First-principles data

We ran MACE-MPA-0 (machine-learned potential) on Ga7AlN6Sb2 in Pm and found that its incompressibility is 69 GPa.
We ran DFT-PBEsol on cubic LaCoO3 in Pm-3m (at 10 GPa) (remark: doubtful) and found that its max. atomic spin moment m_s is 1.271 Bohr magnetons.
We ran LDA (VWN) on Hg1 Ni1 O2 in R-3m and found that its average DOS within approximately ±0.2 eV of the Fermi level is 0.495 states/eV per atom and its mean carrier speed at the Fermi energy is 3.065 10⁵ m/s.
We ran HSE06@PBE on InGa2P3 in P3m1 and found that its theoretical E_g^dir is 1.833 eV.
When α-TeO2 in P4_12_12 is calculated with DFT-PBEsol, the average electron effective mass is 0.84 m_0.
We ran MACE-MPA-0+D3(BJ) (machine-learned potential) on Cd2 S3 Se2 Zn3 in R3m (remark: without LO-TO splitting) and found that its highest-frequency Γ mode without LO–TO splitting is 324 cm^-1.
When H1 P1 Sr2 in P3m1 is calculated with DFT-PBE, the theoretical energy band gap is 1.64 eV.
When Al2NP in P3m1 (+1% biaxial strain in the (0001) plane, other dimensions held) is calculated with SevenNet-l3i5 (machine-learned potential) (remark: without LO-TO splitting), the highest-frequency Γ mode without LO–TO splitting is 609 cm^-1.
We ran DFT-PBE on Bi2 Ni1 in C2/m (-2.4% (001) biaxial strain, out-of-plane dimension fixed) and found that its mean nearest-neighbor separation is 2.683 Å, its shortest Ni nearest-neighbour distance is 2.597 Å and its longest center-to-vertex distance in the Ni coordination polyhedron is 2.929 Å.
We ran DFT-PBEsol on Zr2CO in R-3m (at 7.5 GPa) and found that its volume is 12.0 A^3/atom.
When Pb3C2Ge in Cm is calculated with MACE-MPA-0 (machine-learned potential), the formation enthalpy is 1.09 eV per atom.
We ran PBE+U on Al1 Ba2 Co1 F9 in P2_1 and found that its max. atomic spin moment m_s is 2.780 Bohr magnetons.
When Ir1 Pt2 Te6 in C2/m is calculated with vdW-DF-C09, the volume is 24.9 A^3/atom.
We ran DFT-PBE on Si2 Ta1 in I4/mmm (same cell size and shape as WSi2) and found that its mean nearest-neighbor separation is 2.609 Å and its average distance from the Ta site to its 10 nearest neighbors is 2.634 Å.
We ran DFT-PBEsol on Ge3 Si7 in Imm2 ((001) biaxial strain, ε = +1.6%) and found that its strain energy E_s is 5.070 meV per atom and its half-trace of the in-plane stress tensor (compression negative) is 2.394 GPa.
We ran MACE-MPA-0 (machine-learned potential) on Al4 Rh3 in Cm and found that its Hill shear modulus is 48.94 GPa, its Young's modulus (Voigt–Reuss–Hill average) is 126.5 GPa, its Poisson's ratio (Voigt–Reuss–Hill average) is 0.292, its v_L (polycrystal) is 5.037 km s⁻¹, its isotropic aggregate V_S is 2.730 km s⁻¹ and its elastic-constant Debye temperature T_D is 367.3 K.
When Ge4 Pb1 Se3 Te2 in R3m ((0001) biaxial strain, ε = +2.4%) is calculated with DFT-r2SCAN, the hole effective mass m_h* harmonically averaged over directions is 0.191 m_0, the strain energy E_s is 7.662 meV per atom and the half-trace of the in-plane stress tensor (compression negative) is 1.944 GPa.
We ran DFT-PBEsol on As1 Ga1 In3 P3 in R3m ((0001) biaxial strain, ε = +1%) and found that its perpendicular strain ε_⊥ along the (0001) normal is -0.569 %.
We ran PBE+D3(BJ) on MoSSe in Cm and found that its shortest Mo nearest-neighbour distance is 2.393 Å and its longest center-to-vertex distance in the Mo coordination polyhedron is 2.531 Å.
We ran DFT-PBE on C3 Si2 Sn3 in Amm2 (6 GPa) and found that its longest center-to-vertex distance in the Si coordination polyhedron is 2.599 Å and its change in cell volume is -7.927 %.
When diamond-cubic Ge is calculated with DFT-PBE, the isotropic aggregate V_S is 2.974 km s⁻¹ and the elastic-constant Debye temperature T_D is 339.2 K. Measurements on it find a transverse speed of sound of 3.2 km/s (cubic) and a Debye temperature of 374 K.
We ran PET-OMAD-S (machine-learned potential) on Cd1 Hg1 Te4 Zn2 in P3m1 and found that its incompressibility is 44 GPa.
When AuSn2Sb2 in Aea2 (+2% biaxial strain in the (001) plane) is calculated with revPBE (remark: doubtful), the average DOS within approximately ±0.2 eV of the Fermi level is 0.478 states/eV per atom.
When Mn2 Ni4 Si1 Zn1 in R-3m (same cell size and shape as Mn2Ni4HgSi) is calculated with DFT-PBEsol, the magnetization M is 1.03 Bohr magnetons per atom.
We ran DFT-r2SCAN on Al1 In5 Sb6 in P-4m2 (6 GPa) and found that its average electron effective mass is 0.07 m_0.
When Bi1 Ca2 Cl1 in P3m1 is calculated with GW (G₀W₀@PBEsol), the theoretical E_g^dir is 1.509 eV.
We ran DFT-HSE06 on TaNb2AsO10 in Pm and found that its theoretical E_g^dir is 2.248 eV.
When Fe3O4 in I41md is calculated with DFT-PBE, the max. atomic spin moment m_s is 3.866 Bohr magnetons. Measurements on Fe3O4 (Fd-3m) find an ordered moment of 3.6 μB (single crystal, for Fe, 298 K, B (octahedral) site, possibly 1.2% Ti, room temperature uncertain).
When cubic K2PtBr6 is calculated with TPSS, the volume is 33.2 A^3/atom. In the lab, it shows a volume of 30.80 Å³/atom (diffraction).
We ran DFT-PBEsol on F1 H2 Y1 in P4/mmm (6 GPa) and found that its a-axis length is 4.049 Å, its unit-cell parameter c is 4.216 Å, its crystal density is 2.641 g/cm^3, its mean nearest-neighbor separation is 2.045 Å, its shortest H nearest-neighbour distance is 2.025 Å and its longest center-to-vertex distance in the H coordination polyhedron is 2.025 Å.
We ran MACE-MPA-0 (machine-learned potential) on In1 Pb5 Y2 in I4/mmm and found that its formation enthalpy is -0.31 eV per atom.
We ran DFT-PBEsol on Co3 Ru1 Si4 in R3 (-1.5% uniaxial deformation along [1-100]) and found that its unit-cell parameter c is 7.832 Å, its crystal density is 7.255 g/cm^3, its mean nearest-neighbor separation is 2.303 Å, its shortest Ru nearest-neighbour distance is 2.352 Å, its longest center-to-vertex distance in the Ru coordination polyhedron is 2.803 Å and its strain averaged over the two transverse directions is 0.443 %.